{"formula": "ZrTi2Fe2Cu", "sg": "I4mm", "xc": "EAM (force field)", "cell volume per atom [Å3/atom]": 15}
{"formula": "ordered Ta0.25Nb0.75Co3", "sg": "Im-3m", "xc": "MACE-MPA-0 (machine-learned potential)", "cell volume per atom [Å3/atom]": 12}
{"formula": "VFe2NiPt2", "sg": "I4mm", "xc": "GGA-PBEsol", "cell volume per atom [Å3/atom]": 13}
{"formula": "Y3PSb2", "sg": "I4/mmm", "xc": "MACE-MPA-0 (machine-learned potential)", "cell volume per atom [Å3/atom]": 28}
{"formula": "Cu8Sb", "sg": "I4/mmm", "xc": "PET-MAD-S 1.6 (machine-learned potential)", "cell volume per atom [Å3/atom]": 13}
{"formula": "Zr2N2S", "sg": "P-3m1", "xc": "PET-OMAD-S (machine-learned potential)", "cell volume per atom [Å3/atom]": 14, "observed": "volume = 14.43 Å³/atom (diffraction)"}
{"formula": "InSb3SeSTe4", "sg": "Pm", "xc": "PET-OMAD-S+D3(BJ) (machine-learned potential)", "cell volume per atom [Å3/atom]": 27}
{"formula": "NbW6Al", "sg": "C2/m", "xc": "GGA-PBEsol", "cell volume per atom [Å3/atom]": 16}
{"formula": "CrB-type NbB", "xc": "r²SCAN", "cell volume per atom [Å3/atom]": 11, "observed": "volume = 11.39 Å³/atom (diffraction)"}
{"formula": "Hf4CuAg3Ge8", "sg": "I-42m", "xc": "r²SCAN", "cell volume per atom [Å3/atom]": 17}
{"formula": "Ni3PdB2", "sg": "Pm", "xc": "BEEF-vdW", "cell volume per atom [Å3/atom]": 10}
{"formula": "Cu6Zn5Al", "sg": "Cmmm", "xc": "GGA-PBEsol", "cell volume per atom [Å3/atom]": 12}